We ran r2SCAN+D3(BJ) on fcc argon (space group Fm-3m) (pressure: 6 GPa) and found that its average volume per atom is 24 Å³ per atom.

We ran MACE-MPA-0 (machine-learned potential) on D022 VPt3 (space group I4/mmm) and found that its average volume per atom is 15 Å³ per atom. Experimentally, it has a volume of 14.58 Å³/atom (diffraction).

We ran DFT-PBEsol on GdMnSi (space group P4/nmm) (+1% equibiaxial strain in (100)) and found that its average volume per atom is 18 Å³ per atom.

We ran DFT-PBEsol on Fe5Co4Pt (space group P4/mmm) (under uniaxial strain of +1.2% in the [001] direction) and found that its average volume per atom is 11 Å³ per atom.

We ran DFT (LDA) on stannite-type CZTS (under uniaxial strain of +2.25% in the [110] direction) and found that its average volume per atom is 19 Å³ per atom. In experiments on unstrained Cu2ZnSnS4 (I-4), the volume is 20.02 Å³/atom (293 K, diffraction).

When B2 FeRh (space group Pm-3m) is calculated with MACE-MPA-0 (machine-learned potential), the average volume per atom is 14 Å³ per atom. When it is measured, the volume is 13.41 Å³/atom (diffraction).

We ran rev-vdW-DF2 on copper(I) hexafluoroantimonate (space group P-31c) and found that its average volume per atom is 14 Å³ per atom.

When α-NaHg (pressure: 2 GPa) is calculated with PET-OMat-S (machine-learned potential), the average volume per atom is 24 Å³ per atom. Measurements on NaHg (Cmcm) at ambient pressure find a volume of 25.26 Å³/atom (diffraction).